Q: What does r2SCAN+rVV10 give for Tl3Pu2Br8 (C2/m)?
A: The calculated fundamental gap including spin–orbit effects is 0.00 eV.

Q: What does DFT (r2SCAN) give for rocksalt ThN?
A: The formation energy is -1.73 eV/atom.
Measurements on ThN (Fm-3m) find a formation enthalpy of -379 kJ/mol (298.15 K, derived from the decomposition pressure of Th3N4).

Q: What does DFT (r2SCAN) give for Ag2Au8Ge (#123)?
A: The ω_p is 7.16 eV, the RMS Fermi velocity is 10.6 ×10⁵ m/s, the resistivity–mean free path product (ρλ) is 10.5 ×10⁻¹⁶ Ω m², the lowest free-carrier plasma energy is 7.00 eV, the largest principal plasma frequency is 7.25 eV and the product of resistivity and electron mean free path along the most favourable axis is 10.2 ×10⁻¹⁶ Ω m².

Task: estimate the r2SCAN+U result for Ba3FeO4 (#167).
Answer: zz component of the Ba electric-field-gradient tensor in its principal axis system -10.0 ×10²¹ V/m², barium electric field gradient (EFG) asymmetry parameter 0.98, magnitude of C_Q(Ba) 57.3 MHz, highest nuclear quadrupole resonance frequency of barium 32.9 MHz, zz component of the Fe electric-field-gradient tensor in its principal axis system 7.30 ×10²¹ V/m² and iron electric field gradient (EFG) asymmetry parameter 0.00

Q: What does r2SCAN+rVV10 give for NiPt5Se12 (#12)?
A: The incompressibility is 45 GPa.

Task: estimate the DFT (r2SCAN) result for CeIrPtSi2 (#129).
Answer: magnetic moment per atom 0.00 μB/atom

Task: estimate the DFT (r2SCAN) result for Ba2MgSbO6 (#166).
Answer: ω_p 1.14 eV, RMS Fermi velocity 1.26 ×10⁵ m/s, resistivity–mean free path product (ρλ) 49.9 ×10⁻¹⁶ Ω m², lowest free-carrier plasma energy 0.71 eV, largest principal plasma frequency 1.30 eV and product of resistivity and electron mean free path along the most favourable axis 38.8 ×10⁻¹⁶ Ω m²

Q: What does DFT (r2SCAN) give for HgMnIO6 (#5)?
A: The abs(m_spin) on Mn (SOC) is 3.23 μB.